Compound  Space group  Case  Theory  Remark  Result  observed
Ge2Te3  P-31m, No. 162  -  the RPA on formation and cohesion (on r2SCAN's orbitals)  -  RPA cohesive energy 2.87 eV per atom; RPA formation energy 0.01 eV per atom  -
Mg2AgCd8  P4/mmm  (103) surface  DFT (r2SCAN)  perhaps lowered by a distortion  surface energy γ 0.6 J m-2  -
Li2InO2F  Pmmn  no spin  DFT (r2SCAN)  -  atomic volume 10 A^3/atom  -
CuIn3Sb2Te2  P-4m2, No. 115  -  DFT (r2SCAN)  -  magnetic moment per atom 0.0 μB/atom  -
B2 RuGa  Pm-3m, No. 221  -  DFT (r2SCAN)  -  ΔH_f -0.3 eV per atom  formation enthalpy -70.8 kJ/mol (give or take 0.024, by direct synthesis calorimetry)
NaBiTi2O6  R3  -  DFT (r2SCAN)  -  atomic volume 12 A^3/atom  -
ScHfSi2  Amm2, No. 38  -  DFT (r2SCAN)  -  crystal density 6.68 g cm⁻³; energy relative to competing phases 16 meV atom⁻¹; cohesive energy per atom 5.78 eV per atom; DOS at E_F 0.37 per eV per atom  -
Ho3CuGeS7  P63, No. 173  (10-10) face  DFT (r2SCAN)  -  surface energy γ 0.7 J m-2  -